hexagonal CsMgCl3 [No. 194] by DD-r2SCANH -> theoretical lowest direct band-gap energy E_dir 8.641 eV [expt.: band gap 8.5 eV]
Zn4SeTe3 [Pmm2] by r2SCAN+D4 -> volume per atom 26.7 Å³ per atom